Compound & Space group & System & measured & Functional & Result \\
\hline
TmPtP & P-6m2 & - & - & DFT-PBEsol & unit cell dimension a 4.059 angstrom; c-axis length 3.915 angstrom; theoretical density 11.74 g/cm^3; average nearest-neighbor distance ⟨d$_{NN}$⟩ 2.580 angstrom; shortest nearest-neighbor distance 2.343 angstrom \\
ordered SnPtS$_{2.5}$Se$_{1.5}$ & #6 & point defect Sb$_{S}$ (site 2 of 5), 1 out of 10 & - & r2SCAN+D3(BJ) & unit cell dimension a 6.431 angstrom; b 3.657 angstrom; c-axis length 11.53 angstrom; doped-site bond distance d$_{avg}$, averaged over the 3 nearest neighbours 2.823 angstrom; ΔV$_{atom}$/V$_{atom}$ 1.282 % \\
Sr$_{4}$PBiO & #107 & - & - & DFT (r2SCAN) & unit cell dimension a 4.892 angstrom; c-axis length 17.26 angstrom \\
Co$_{4}$NiCu$_{2}$ & #160 & - & - & DFT (r2SCAN) & unit cell dimension a 2.471 angstrom; c-axis length 43.51 angstrom; theoretical density 9.130 g/cm^3; average nearest-neighbor distance ⟨d$_{NN}$⟩ 2.459 angstrom; shortest nearest-neighbor distance 2.431 angstrom \\
Ba$_{2}$SnBiO$_{6}$ & #225 & point defect Zr$_{Sn}$, 1 out of 4 & - & DFT (r2SCAN) & unit cell dimension a 8.534 angstrom; doped-site bond distance d$_{avg}$, averaged over the 6 nearest neighbours 2.080 angstrom; ΔV$_{atom}$/V$_{atom}$ 0.724 % \\
Fe3Ge & Pm-3m & Ta substituting for Fe, 1 in 24 & - & DFT (r2SCAN) & unit cell dimension a 3.688 angstrom; doped-site bond distance d$_{avg}$, averaged over the 12 nearest neighbours 2.673 angstrom; ΔV$_{atom}$/V$_{atom}$ 1.767 % \\
K$_{2}$SrZn$_{2}$S$_{4}$ & #12 & - & - & hybrid DFT (HSE06) & unit cell dimension a 15.83 angstrom; b 4.043 angstrom; c-axis length 8.027 angstrom; theoretical density 3.011 g/cm^3; average nearest-neighbor distance ⟨d$_{NN}$⟩ 2.614 angstrom; ∠(a, c) of the conventional cell 114.2 deg \\
Mg$_{3}$Ga & #187 & - & - & DFT (r2SCAN) & unit cell dimension a 3.165 angstrom; c-axis length 9.630 angstrom; theoretical density 2.836 g/cm^3; average nearest-neighbor distance ⟨d$_{NN}$⟩ 2.963 angstrom; shortest nearest-neighbor distance 2.903 angstrom \\
ordered Sn$_{0.2}$Ge$_{0.8}$ & #12 & point defect In$_{Sn}$, 1 out of 6 & - & DFT (r2SCAN) & unit cell dimension a 7.106 angstrom; b 4.105 angstrom; c-axis length 17.36 angstrom; doped-site bond distance d$_{avg}$, averaged over the 4 nearest neighbours 2.686 angstrom; ΔV$_{atom}$/V$_{atom}$ -0.717 % \\
beta-cobalt aluminide & - & point defect Ge$_{Al}$, 1 out of 16 & - & DFT (r2SCAN) & unit cell dimension a 2.824 angstrom; doped-site bond distance d$_{avg}$, averaged over the 8 nearest neighbours 2.425 angstrom; ΔV$_{atom}$/V$_{atom}$ 0.121 % \\
scrutinyite-type stannic oxide & - & point defect H$_{O}$, 1 out of 16 & - & DFT (r2SCAN) & unit cell dimension a 4.773 angstrom; b 5.791 angstrom; c-axis length 5.264 angstrom; doped-site bond distance d$_{avg}$, averaged over the 3 nearest neighbours 2.167 angstrom; ΔV$_{atom}$/V$_{atom}$ 2.208 % \\
Ga5Al3N6As2 & P3m1 & Ge substituting for As (next to 4 Ga), 1 in 6 & - & DFT (r2SCAN) & unit cell dimension a 3.319 angstrom; c-axis length 22.48 angstrom; doped-site bond distance d$_{avg}$, averaged over the 4 nearest neighbours 2.319 angstrom; ΔV$_{atom}$/V$_{atom}$ -0.445 % \\
TiNb3CN3 & Pm-3m & Si substituting for C, 1 in 4 & - & DFT (r2SCAN) & unit cell dimension a 4.449 angstrom; doped-site bond distance d$_{avg}$, averaged over the 6 nearest neighbours 2.409 angstrom; ΔV$_{atom}$/V$_{atom}$ 3.882 % \\
open-framework silicon (Si24) & - & substitutional vanadium (site 2 of 3), 1 out of 36 & - & DFT (r2SCAN) & unit cell dimension a 3.819 angstrom; b 10.73 angstrom; c-axis length 12.77 angstrom; doped-site bond distance d$_{avg}$, averaged over the 4 nearest neighbours 2.462 angstrom; ΔV$_{atom}$/V$_{atom}$ 0.545 % \\
In3Ga2Al2Sb7 & Cm & - & - & DFT (r2SCAN) & unit cell dimension a 7.749 angstrom; b 4.474 angstrom; c-axis length 25.72 angstrom \\
CaIrGa$_{4}$ & #51 & - & - & DFT (r2SCAN) & unit cell dimension a 7.868 angstrom; b 4.011 angstrom; c-axis length 6.944 angstrom \\
TiFeP & #189 & - & - & DFT (r2SCAN) & unit cell dimension a 5.928 angstrom; c-axis length 3.558 angstrom \\
zinc silicate & #148 & point defect Au$_{Zn}$ (site 1 of 2), 1 out of 12 & - & DFT (r2SCAN) & unit cell dimension a 14.13 angstrom; c-axis length 9.333 angstrom; doped-site bond distance d$_{avg}$, averaged over the 4 nearest neighbours 2.204 angstrom; ΔV$_{atom}$/V$_{atom}$ 1.222 % \\
NbPt & P4/mmm & - & - & DFT (r2SCAN) & unit cell dimension a 2.804 angstrom; c-axis length 4.108 angstrom \\
tristrontium dibismuthide & #148 & point defect As$_{Bi}$, 1 out of 12 & - & DFT (r2SCAN) & unit cell dimension a 9.882 angstrom; c-axis length 21.23 angstrom; doped-site bond distance d$_{avg}$, averaged over the 8 nearest neighbours 3.397 angstrom; ΔV$_{atom}$/V$_{atom}$ -1.620 % \\
α-bismuth monoiodide & - & point defect Sn$_{Bi}$ (site 2 of 4), 6.25% Sn-doped & - & r2SCAN+D3(BJ) & unit cell dimension a 14.62 angstrom; b 4.396 angstrom; c-axis length 20.30 angstrom; doped-site bond distance d$_{avg}$, averaged over the 3 nearest neighbours 2.958 angstrom; ΔV$_{atom}$/V$_{atom}$ 0.039 % \\
stephanite (Ag$_{5}$SbS$_{4}$) & - & - & a = 7.84, b = 12.47, c = 8.54 Å (diffraction, on the paper's own axes) & hybrid DFT (HSE06) & unit cell dimension a 7.777 angstrom; b 12.53 angstrom; c-axis length 8.998 angstrom \\
fcc gold & - & point defect Ag$_{Au}$, 6.25% Ag-doped & - & DFT (r2SCAN) & unit cell dimension a 4.123 angstrom; doped-site bond distance d$_{avg}$, averaged over the 12 nearest neighbours 2.909 angstrom; ΔV$_{atom}$/V$_{atom}$ -0.048 % \\
Sn$_{2}$F$_{3}$Cl & #198 & point defect S$_{Cl}$, 1 out of 4 & - & DFT (r2SCAN) & unit cell dimension a 7.753 angstrom; doped-site bond distance d$_{avg}$, averaged over the 15 nearest neighbours 3.202 angstrom; ΔV$_{atom}$/V$_{atom}$ -2.839 % \\